Computed values

DFT-PBEsol gives CdSb (space group Pbca) a volume of 28 Å³ per atom. Measurements on it find a volume of 28.46 Å³/atom (diffraction).

DFT-r2SCAN gives Mn1 Pd1 (space group Pm3̄m) a volume of 15 Å³ per atom. Measurements on it find a volume of 15.63 Å³/atom (diffraction).

revPBE+D3 predicts that skutterudite PrRu₄P₁₂ has a volume of 15 Å³ per atom.

PBEsol, at 300 K with vibrations, on the crystal relaxed again in that gives Al2 Mn3 O12 Si3 (space group Ia3̄d) a volume of 10 Å³ per atom. When it is measured, the volume is 9.78 Å³/atom (156 K, diffraction).

HSEsol gives Ag2 K1 S3 Sb1 (space group P1̄) a volume of 24 Å³ per atom. In experiments on Ag2 K1 S3 Sb1 (P-1), the volume is 24.70 Å³/atom (293 K, diffraction).

SCAN predicts that Ba3 Cl1 O10 P3 (space group Pca2₁) has a volume of 17 Å³ per atom. When it is measured, the volume is 16.64 Å³/atom (293 K, diffraction).

PBE+D3 gives half-Heusler HfPdSn a volume of 21 Å³ per atom. Measurements on it find a volume of 20.83 Å³/atom (diffraction).

rVV10 predicts that molybdenum sesquisulfide (Mo₂S₃) (space group P2₁/m) has a volume of 17 Å³ per atom. When Mo2S3 (P21/m) is measured, the volume is 16.48 Å³/atom (diffraction).

DFT-r2SCAN gives uranium tetraboride (UB₄) (space group P4/mbm) a volume of 10 Å³ per atom. Measurements on it find a volume of 9.96 Å³/atom (diffraction).

DFT-r2SCAN gives Gd1 In3 (space group Pm3̄m) a volume of 25 Å³ per atom.

B3LYP predicts that cadmium chloride (CdCl₂) (space group R3̄m) (remark: it relaxed far from the starting structure) has a volume of 40 Å³ per atom. When it is measured, the volume is 24.94 Å³/atom (diffraction).

r2SCANh gives rock-salt manganese(II) oxide (space group Fm3̄m) a volume of 11 Å³ per atom. In experiments on MnO (Fm-3m), the volume is 10.97 Å³/atom (diffraction).

DFT-PBEsol gives Cs1 Se3 Y1 Zn1 (space group Cmcm) a volume of 29 Å³ per atom. As measured, it has a volume of 29.82 Å³/atom (153 K, diffraction).

vdW-DF3-opt2 gives C15 HfCo₂ (space group Fd3̄m) a volume of 13 Å³ per atom. In the lab, it shows a volume of 13.68 Å³/atom (diffraction).

DFT-r2SCAN gives Co2TiGa (space group Fm-3m) a volume of 12 Å³ per atom. In the lab, it shows a volume of 12.47 Å³/atom (diffraction).

B3LYP predicts that Cs2 O12 Te1 W3 (space group P6₃) has a volume of 17 Å³ per atom. In the lab, Cs2 O12 Te1 W3 (P63) shows a volume of 16.03 Å³/atom (296 K, diffraction).

r2SCANh gives In1 Na1 Te2 (space group I4/mcm) a volume of 32 Å³ per atom. As measured, it has a volume of 31.53 Å³/atom (diffraction).

optB86b-vdW gives K2 Se6 Sn2 Zn1 (space group P4/ncc) a volume of 30 Å³ per atom. In the lab, K2 Se6 Sn2 Zn1 (P4/ncc) shows a volume of 29.55 Å³/atom (293 K, diffraction).

r2SCAN+rVV10 gives spinel ZnGa2O4 (space group Fd-3m) a volume of 10 Å³ per atom.

r2SCAN+D3 predicts that europium(II) fluoride (EuF₂) (space group Fm3̄m) has a volume of 16 Å³ per atom. When it is measured, the volume is 16.23 Å³/atom (diffraction).

SCAN predicts that Ge3 Sc5 (space group P6₃/mcm) has a volume of 20 Å³ per atom.

BLYP gives LuNi (space group Pnma) a volume of 20 Å³ per atom.

DFT-PBEsol predicts that MnPS3 (space group C2/m) has a volume of 20 Å³ per atom.

revPBE gives MgAgAs-type hafnium nickel tin a volume of 19 Å³ per atom. In experiments on it, the volume is 18.77 Å³/atom (diffraction).